Calculated properties

| Compound | Symmetry | Case | Functional | Remark | Calculated band gap [eV] | experimental value |
|---|---|---|---|---|---|---|
| Li2SnGeTe4 | Fmm2 | - | hybrid DFT (HSE06) | - | 0.4 | - |
| SiGe4C | P3m1 | uniaxial strain ε = +1.5% along [1-100] | DFT (LDA) | - | 0.0 | - |
| CdSbO2F | P21/m | under biaxial strain of +1% in the (100) plane, other dimensions fixed | DFT (r2SCAN) | - | 2.5 | - |
| cesium hexachlorotitanate (Cs2TiCl6) | P-3m1 | - | hybrid DFT (HSE06) | - | 3.5 | Cs2TiCl6 (Fm-3m): optical gap 2.54 eV (film, optical absorption onset) |
| CsAgS | P63/mmc | - | DFT (LDA) | - | 0.5 | - |
| calcium oxide (CaO) | - | applied [110]–[001] shear of +1.5% | DFT (PBEsol) | - | 3.5 | unstrained CaO (rocksalt, Fm-3m): band gap 6.9 eV |
| CaHgZn2Te4 | I-4 | - | r²SCAN+SOC | - | 0.9 | - |
| Sr2SH2 | P-3m1 | - | DFT (PBEsol) | doubtful: two programs disagree under PBEsol | 1.7 | - |